Simulation summary

With DFT (r2SCAN), we obtain for K$_2$PdS$_2$ (No. 71) a mean atomic volume of 24 Å³ per atom.
With DFT (PBE), we obtain for GeHoRu (No. 62) a mean atomic volume of 19 Å³ per atom.
With DFT (r2SCAN), we obtain for ILa$_2$Ni$_2$ (No. 139) a mean atomic volume of 25 Å³ per atom.
With DFT (PBE), we obtain for Cu$_{10}$Ir$_7$W$_3$ (No. 123) (nonmagnetic calculation) a mean atomic volume of 13 Å³ per atom.
With r2SCAN+rVV10, we obtain for SrNi3O6 (Cmcm) a mean atomic volume of 12 Å³ per atom.
With r2SCAN+U, we obtain for Cr$_2$FO$_3$ (No. 7) a mean atomic volume of 10 Å³ per atom.
With r2SCAN+U, we obtain for Li2FeF4 (Pbam) a mean atomic volume of 11 Å³ per atom.
Calculations on B$_4$CrNi$_3$ (No. 26) with DFT (r2SCAN) yield a mean atomic volume of 8 Å³ per atom.
Calculations on AgNdS$_2$ (No. 14) with DFT (PBE) yield a mean atomic volume of 22 Å³ per atom.
With DFT (r2SCAN), we obtain for Pt$_3$Sn$_3$Th$_2$Zr (No. 8) a mean atomic volume of 25 Å³ per atom.
With DFT (r2SCAN), we obtain for Al$_3$AuZr$_2$ (No. 194) a mean atomic volume of 18 Å³ per atom.
Calculations on Cl$_4$I$_2$K$_2$Re (No. 87) with r2SCAN+rVV10 yield a mean atomic volume of 30 Å³ per atom.
Calculations on F$_{12}$K$_2$Mn$_3$ (No. 12) with r2SCAN+U yield a mean atomic volume of 17 Å³ per atom.
With DFT (r2SCAN), we obtain for EuMgO$_4$Si (No. 82) a mean atomic volume of 14 Å³ per atom.
Calculations on NiPtGe2O6 (Cmmm) with r2SCAN+U yield a mean atomic volume of 10 Å³ per atom.
With DFT (r2SCAN), we obtain for MnFeCoSi (P42/mmc) a mean atomic volume of 11 Å³ per atom.
With DFT (PBE), we obtain for BiI$_3$ (bismuth iodide) (No. 182) a mean atomic volume of 44 Å³ per atom. Experiment gives BiI3 (R-3) a volume of 42.23 Å³/atom (diffraction).
With DFT (r2SCAN), we obtain for Li$_2$P$_2$RuZn (No. 129) a mean atomic volume of 16 Å³ per atom.
With DFT (r2SCAN), we obtain for colquiriite-type CaCrF$_6$Li a mean atomic volume of 12 Å³ per atom.
Calculations on H$_3$IrTh (No. 187) with DFT (r2SCAN) yield a mean atomic volume of 13 Å³ per atom.
Calculations on AsLiMg (No. 129) with r2SCAN+rVV10 yield a mean atomic volume of 20 Å³ per atom.
Calculations on MoO3 (Cmcm) (no spin) with r2SCAN+rVV10 yield a mean atomic volume of 14 Å³ per atom. When MoO3 (Pnma) is measured, the volume is 12.69 Å³/atom (diffraction).
With DFT (PBE), we obtain for high-temperature monoclinic bismuth(III) phosphate a mean atomic volume of 14 Å³ per atom. When BiPO4 (P21/m) is measured, the volume is 13.44 Å³/atom (diffraction).
With DFT (r2SCAN), we obtain for CrMgO$_6$V$_2$ (No. 146) a mean atomic volume of 10 Å³ per atom.